First-principles data

Formula	Symmetry	Case	Theory	Remark	Volume [Å³ per atom]	experiment
orthorhombic Ti11Cr2In3	Pmm2	-	DFT (PBE)	-	17.4	-
monoclinic Pt3Zn3Sn2	Pm	+0.8% uniaxial deformation along [010]	SevenNet-0 (machine-learned potential)	-	19.0	-
monoclinic In2AlGaN4	Cm	biaxially strained by -0.5% in the (100) plane	DFT (PBEsol)	-	13.0	-
trigonal Li3In2	P-3m1	-	DFT (PBE)	-	20.6	Li3In2 (R-3m): volume 19.18 Å³/atom (diffraction)
orthorhombic lanthanum diarsenide	Cmce	-	DFT (PBEsol)	-	24.1	LaAs2 (Cc): volume 24.90 Å³/atom (295 K, diffraction)
tetragonal Hf3ZrO8	P-42m	+2% uniaxial deformation along [001]	DFT-LDA	-	10.8	-
HfTa2Nb2N5	I4mm	-0.75% biaxial strain in the (001) plane	DFT (PBEsol)	-	10.6	-
rhombohedral AuSbS2	R-3m	-	DFT (PBE)	-	20.9	-
rhombohedral Ru2CoIrSi8	R3m	-	DFT (PBEsol)	-	14.3	-
trigonal CdZnO2	P3m1	biaxially strained by +0.75% in the (0001) plane	PET-OMat-S+D3(BJ) (machine-learned potential)	-	14.4	-
tetragonal Be3MgO4	I-42m	-	PBE+D3(BJ)	-	7.9	-
cubic SiGeO4	F-43m	-	r2SCAN meta-GGA	doubtful: two programs disagree under PBEsol	18.8	-
orthorhombic titanium monosilicide	Cmmm	biaxially strained by -0.8% in the (010) plane	r2SCAN meta-GGA	-	14.3	-
tetragonal CaSrSn2O6	P4/mmm	-	rigid-ion Morse (force field)	-	13.2	-
Ni3Cd3AlAs	Pmm2	-	SevenNet-0 (machine-learned potential)	-	16.0	-
orthorhombic TiNbSi4	Pmma	biaxially strained by -1.5% in the (001) plane	DFT (PBEsol)	-	14.0	-